Task: estimate the rev-vdW-DF2 result for rock-salt VC [Fm-3m] (remark: without LO-TO splitting).
Answer: top optical phonon 551 cm-1

Task: estimate the MACE-MPA-0+D3(BJ) (machine-learned potential) result for LaAlNb2O8 [C2] (remark: without LO-TO splitting).
Answer: top optical phonon 787 cm-1

Task: estimate the MACE-MPA-0 (machine-learned potential) result for Sc3YIn2Ga3As9 [P31m] (remark: without LO-TO splitting).
Answer: top optical phonon 222 cm-1

Task: estimate the MACE-MPA-0 (machine-learned potential) result for Au₂CuIn₃Sn₆ [Cm] (remark: without LO-TO splitting).
Answer: top optical phonon 151 cm-1

Task: estimate the GGA-PBEsol result for ordered Al₀.₇₅In₀.₂₅P [P4̄3m] (under uniaxial strain of +1% in the [001] direction) (remark: without LO-TO splitting).
Answer: top optical phonon 423 cm-1

Task: estimate the PET-OMAD-S (machine-learned potential) result for Li2HfMoO6 [C2] (remark: without LO-TO splitting).
Answer: top optical phonon 745 cm-1

Task: estimate the r²SCAN result for Sr₃Si₂Sb₄ [C2/c] (remark: without LO-TO splitting).
Answer: top optical phonon 435 cm-1

Task: estimate the GFN1-xTB (tight binding) result for α-gallium(III) oxide [R3̄c] (remark: without LO-TO splitting).
Answer: top optical phonon 537 cm-1
In the lab, Ga2O3 (corundum, R-3c) shows a highest zone-centre phonon of 686.7 cm⁻¹ (film, Raman scattering).

Q: What does PBE+D3 give for Ag₂PbAsI [P3m1] (remark: without LO-TO splitting)?
A: The top optical phonon is 185 cm-1.

Task: estimate the MACE-MPA-0+D3(BJ) (machine-learned potential) result for t-selenium (+1% (0001) biaxial strain) (remark: without LO-TO splitting).
Answer: top optical phonon 209 cm-1
Measurements on unstrained Se (trigonal, P3121) find a highest zone-centre phonon of 237 cm⁻¹ (A1 Raman).

Task: estimate the WC result for InYN₂ [R3m] (remark: without LO-TO splitting).
Answer: top optical phonon 554 cm-1

Q: What does r²SCAN give for In₂AlAs₃ [I4̄m2] (-3.6% (110) biaxial strain) (remark: without LO-TO splitting)?
A: The top optical phonon is 354 cm-1.